| Crystal | Space group | Case | Method | Remark | Result | expt. |
|---|---|---|---|---|---|---|
| Sc7Ir2S2 | Imm2 | - | r2SCAN | - | calculated energy band gap 0.00 eV | - |
| 1:2 ordered perovskite Ba₃MgO₉Ta₂ | - | (112̄0)-oriented surface | r2SCAN | - | surface energy γ 1.27 J/m² | - |
| SbSc₃Te₂ | Immm | (001)-oriented surface | r2SCAN | on (001), next to Sc | r2SCAN E_act for H₂_ads dissociation 0.06 eV; r²SCAN transition state energy for dissociative chemisorption of H₂ -0.22 eV; r2SCAN energy of H₂ fragments coadsorbed on neighboring sites -1.06 eV | - |
| CdO₄Sc₂ | Fd3̄m | put: acceptor, on: cation, density: 19, kelvin: 700, level: hse06-edges | py-sc-fermi, on r2SCAN's energies with HSE06's band edges | or less | log10 valence-band hole density (cm⁻³, T = 700 K) 8.2 | - |
| Mg₅O₁₅Ta₄ | P3̄c1 | - | HSE06 | - | calculated Eg (direct) 4.31 eV; calculated band gap including spin-orbit coupling 4.29 eV | - |
| CdZn2O3 | Cc | (010) surface | r2SCAN | - | valence band maximum below the vacuum level 5.68 eV | - |
| Hf3Cu4Ge2 | P-62m | - | r2SCAN | - | V/N 15.4 Å³/atom | - |
| defect chalcopyrite Ga₂HgSe₄ | - | - | r2SCAN+rVV10 | - | V/N 25.5 Å³/atom | - |
| Pt2Bi3Te | P-3m1 | - | r2SCAN+rVV10 | - | compression modulus 55 GPa | - |
| beta-AgMgSb | P4/nmm | - | r2SCAN | - | modulus of elasticity in shear 18 GPa; elastic modulus (E) 48 GPa | AgMgSb (I-4c2): Young's modulus = 55 GPa (polycrystal, nanostructure, indentation) |
| C₂NZr₆ | P3̄m1 | - | r2SCAN | - | compression modulus 132 GPa | - |
| CaO₂Y₂ | I4/mmm | - | r2SCAN+rVV10 | - | enthalpy of formation -2.53 eV atom⁻¹ | - |
| Rb₂Sb₂Si | Ibam | - | r2SCAN | - | modulus of elasticity in shear 8 GPa; elastic modulus (E) 20 GPa | - |
| SSb₂Te₂ | Pnma | - | r2SCAN+rVV10 | - | calculated density 5.88 g/cc; formation energy ΔEcp relative to the most competing phases 47 meV per atom; atomization energy per atom 2.86 eV atom⁻¹ | - |
| CaPd₂Si₂ | I4/mmm | - | r2SCAN | - | E_form of the lowest-energy stoichiometric antisite pair 1.29 eV | - |
| PtS-type OPt | - | (211)-oriented surface | PBEsol | - | surface energy γ 0.99 J/m² | - |
| CaGeNi | P4/nmm | - | r2SCAN | - | calculated density 4.98 g/cc; formation energy ΔEcp relative to the most competing phases 21 meV per atom; atomization energy per atom 4.10 eV atom⁻¹; DOS at EF 0.70 per eV per atom | - |
| BCaNNi | P4/nmm | (001)-oriented surface, spin-paired calculation | r2SCAN | - | vacuum work function 1.74 eV | - |
| NiRhAs6 | C2/m | (110) surface, no spin | r2SCAN+rVV10 | - | surface energy γ 1.13 J/m² | - |
| Cu₃Li | I4/mmm | (112)-oriented surface | RPBE | on (112), O next to Li, H to Cu | activation barrier Ea for dissociating gaseous H₂O on the surface, calculated with the RPBE functional 0.64 eV; RPBE activation energy for H₂O* dissociation 1.03 eV; H₂O dissociation TS energy (RPBE) 0.637 eV | - |
| ErFe₂Si₂ | I4/mmm | (103)-oriented surface | r2SCAN | - | surface energy γ 1.68 J/m² | - |
| hexagonal ZrO | P-62m | - | PBEsol | - | compression modulus 215 GPa | - |
| Ta₃W | Immm | copper dissolved at low concentration | r2SCAN | - | ΔH_sol(Cu) 0.80 eV; enthalpy of solution of Cu at saturation 0.80 eV; relaxation volume of the Cu solute -3.0 Å3; enthalpy of solution at saturation relative to that from the pure element 0.00 eV | - |
| RhSr₂Zn | R3m | - | r2SCAN | - | compression modulus 26 GPa | - |